DFT results

| Crystal | Space group | System | Method | Remark | top zone-centre optical mode [cm-1] | measured |
|---|---|---|---|---|---|---|
| MgZnO2 | P4/mmm | -1% uniaxial strain along [100] | PET-OMAD-S (machine-learned potential) | without LO-TO splitting | 498 | - |
| wurtzite gallium monophosphide | P6$_{3}$mc | - | PBEsol+D3(BJ) | without LO-TO splitting | 382 | GaP (zinc blende, F-43m): highest zone-centre phonon = 367 cm⁻¹ (Raman spectroscopy) |
| Mo2 S7 Se1 W2 | Pm | - | GFN1-xTB (tight binding) | doubtful: it relaxed to a cell whose proportions differ from the given one's by over 8%; without LO-TO splitting | 430 | - |
| Fe4 Si3 Sn1 | R3 | - | MACE-MPA-0 (machine-learned potential) | without LO-TO splitting | 343 | - |
| cobalt(II) aluminate | Fd$\bar{3}$m | ε$_{biax}$ = +3.6% in the (001) plane, all other strains zero | rigid-ion Morse (force field) | without LO-TO splitting | 863 | unstrained CoAl2O4 (Fd-3m): highest zone-centre phonon = 751 cm⁻¹ (powder, Raman) |
| Bi2 Se1 Te2 | - | 2D form | WC | without LO-TO splitting | 165 | - |
| C1 N1 Nb1 Ti1 | P4/mmm | - | r2SCAN | without LO-TO splitting | 584 | - |
| BaSnTi2O7 | Imma | - | rigid-ion Morse (force field) | without LO-TO splitting | 1095 | - |
| NaTlF4 | R-3m | - | LDA | without LO-TO splitting | 453 | - |
| PbFCl-type zirconium oxide sulfide | - | - | PBEsol | without LO-TO splitting | 568 | - |
| tritin tetranitride | I$\bar{4}$3d | - | PBE | without LO-TO splitting | 680 | - |
| MoTi7N8 | P2/m | - | GFN1-xTB (tight binding) | without LO-TO splitting | 439 | - |
| Au2 In1 Ni1 Sn1 | P3m1 | - | PET-OMat-S (machine-learned potential) | without LO-TO splitting | 152 | - |
| HfVSi2 | Pmmm | - | PET-MAD-S 1.6 (machine-learned potential) | without LO-TO splitting | 396 | - |
| magnesium monosulfide | P3m1 | - | PBE | without LO-TO splitting | 408 | MgS (Fm-3m): highest zone-centre phonon = 240 cm⁻¹ (infrared spectroscopy) |
| L12 Ni$_{3}$Pd | - | - | EAM (force field) | without LO-TO splitting | 280 | - |
| Sb2 Se1 Te2 | - | 2D form, biaxial in-plane strain ε = +3.6% | LDA | without LO-TO splitting | 172 | - |
| La1 O4 Rb1 Ti1 | I4mm | - | PBEsol | without LO-TO splitting | 859 | - |
| Al1 Ga1 | P4/mmm | P = 6 GPa | PBE | without LO-TO splitting | 274 | - |
| wurtzite GaN | P63mc | - | SevenNet-0 (machine-learned potential) | without LO-TO splitting | 633 | highest zone-centre phonon = 692 cm⁻¹ (300 K, inelastic x-ray scattering) |
| C6 Si5 Sn1 | P3m1 | P = 4.5 GPa | PET-OMat-S (machine-learned potential) | without LO-TO splitting | 928 | - |
| Ge9 Pb1 | Imm2 | - | SevenNet-l3i5 (machine-learned potential) | without LO-TO splitting | 225 | - |
| zinc germanium dinitride | R3m | +0.8% (0001) biaxial strain | PBE | without LO-TO splitting | 717 | unstrained ZnGeN2 (Pna21): highest zone-centre phonon = 785.9 cm⁻¹ (single crystal, polarized micro-Raman) |
| C2 Hf4 N3 Ti1 | R3m | - | PET-MAD-S 1.6 (machine-learned potential) | without LO-TO splitting | 661 | - |
| 2H-aluminum monophosphide | - | -2% [1$\bar{1}$00] uniaxial strain | BLYP | without LO-TO splitting | 422 | - |
| InAlAsSb | Pmm2 | - | PET-MAD-S 1.6 (machine-learned potential) | without LO-TO splitting | 326 | - |
| marcasite-type ruthenium diantimonide | - | - | PBE | without LO-TO splitting | 233 | - |
| Li2SnN2 | P-3m1 | +2.25% shear strain between [0001] and [1-100] | MACE-MPA-0 (machine-learned potential) | without LO-TO splitting | 515 | - |
| Ta2Nb3N5 | P-6m2 | - | SevenNet-l3i5 (machine-learned potential) | without LO-TO splitting | 717 | - |
| Ga1 In1 O6 Sc2 | R3 | - | PBEsol | without LO-TO splitting | 633 | - |
| SnHg2S3 | Immm | - | PET-MAD-S 1.6 (machine-learned potential) | without LO-TO splitting | 227 | - |
| Al1 La1 O6 Y2 | P3m1 | - | SevenNet-l3i5 (machine-learned potential) | without LO-TO splitting | 655 | - |